DFT results

With rev-vdW-DF2, we obtain for Nb2CSe2 (space group R-3m, no. 166) (-2% (0001) biaxial strain) an atomic volume of 16.9 Å^3/atom. Calculations on Sc2CoAs (space group Amm2) (+2.4% biaxial strain in the (010) plane) with PBEsol yield an atomic volume of 17.2 Å^3/atom. Calculations on CuInS2 (space group Fdd2) (I-42d order) with MACE-MPA-0 (machine-learned potential) yield an atomic volume of 21.9 Å^3/atom. When CuInS2 (I-42d) is measured, the volume is 21.04 Å³/atom (diffraction). With MACE-MPA-0 (machine-learned potential), we obtain for Fe3Se (space group Cmcm, no. 63) an atomic volume of 13.0 Å^3/atom. With PBEsol, we obtain for Nb3W3Mo2 (space group Cmm2, no. 35) (uniaxial [100] strain of +3%) an atomic volume of 16.4 Å^3/atom. With HSE06, we obtain for Sr2Ca2SiGe (space group Imma, no. 74) (+1.5% (001) biaxial strain) an atomic volume of 32.3 Å^3/atom. Calculations on Cs2SrTe2O8 (space group R-3m, no. 166) with HSE06 yield an atomic volume of 20.0 Å^3/atom. Calculations on MnGa2SbO8 (space group Cmmm, no. 65) (external pressure of 10 GPa) with r2SCAN yield an atomic volume of 9.8 Å^3/atom. Calculations on InGa5P2As4 (space group Pm, no. 6) (+1.2% (001) biaxial strain) with PET-OMAD-S (machine-learned potential) yield an atomic volume of 23.1 Å^3/atom. With rev-vdW-DF2, we obtain for HfSnSe2Te2 (space group P3m1) (at 1.5 GPa) an atomic volume of 27.2 Å^3/atom. With rigid-ion Morse (force field), we obtain for Ruddlesden-Popper Sr2TiO4 (space group I4/mmm) an atomic volume of 13.8 Å^3/atom. As measured, it has a volume of 13.58 Å³/atom (diffraction). Calculations on RhNiZnGa (space group F-43m) (+1.2% biaxial strain in the (110) plane) with OFR2 yield an atomic volume of 12.7 Å^3/atom. With PBEsol, we obtain for Ta5NbC3 (space group P31m) an atomic volume of 13.6 Å^3/atom. With GFN1-xTB (tight binding), we obtain for GeSiC2 (space group R3m, no. 160) (external pressure of 3 GPa) an atomic volume of 12.3 Å^3/atom. Calculations on AgZn2GaO4 (space group I-42m, no. 121) (external pressure of 16 GPa) with HSE06 yield an atomic volume of 11.3 Å^3/atom. With r2SCAN, we obtain for TiMo3 (space group R-3m, no. 166) (-1.5% (11-20) biaxial strain) an atomic volume of 15.4 Å^3/atom.